formula & symmetry & case & functional & result & experiment \\
\hline
cubic Laves phase HfW2 & - & - & DFT-PBE & volume per atom 18 Å^3/atom & volume 18.28 Å³/atom (diffraction) \\
YScAlN3 & Imm2 & +2.4% strain along the [001] axis, no transverse cell relaxation & DFT-PBEsol & m_e* 0.29 m₀ & - \\